Simulation summary

MgAg₂GeTe₄ (I4̄2m) by r2SCAN -> cell volume per atom 32.0 Å^3/atom
Be₄ReV (F4̄3m) by r2SCAN -> cell volume per atom 9.6 Å^3/atom
Zr₂CAs (P6₃/mmc) by r2SCAN+rVV10 -> cell volume per atom 16.4 Å^3/atom
Bi₄O₇ (P1̄) by HSEsol -> cell volume per atom 15.1 Å^3/atom [observed: volume 15.47 Å³/atom (diffraction)]
Li₂GeN₂ (P2₁/c) by r2SCANh -> cell volume per atom 9.9 Å^3/atom
YSr₂SbO₆ (P2₁/c) by r2SCAN -> cell volume per atom 14.1 Å^3/atom
LiNbO3-type magnesium titanate (R3c) by r2SCAN -> cell volume per atom 10.2 Å^3/atom [observed: MgTiO3 (R-3): volume 10.26 Å³/atom (diffraction)]
hafnium carbodiimide (Hf(CN₂)₂) (Pbcn) by HSE06 -> cell volume per atom 16.5 Å^3/atom
CuRbTe₃ (P1̄) by HSE06 -> cell volume per atom 34.0 Å^3/atom
Ti₅ON₄ (Immm) by r2SCAN -> cell volume per atom 9.5 Å^3/atom
Hg2SnSiAs4 (I-4) by r2SCAN+rVV10 -> cell volume per atom 25.9 Å^3/atom
Tm6MnGe2S14 (P3) by r2SCAN -> cell volume per atom 20.5 Å^3/atom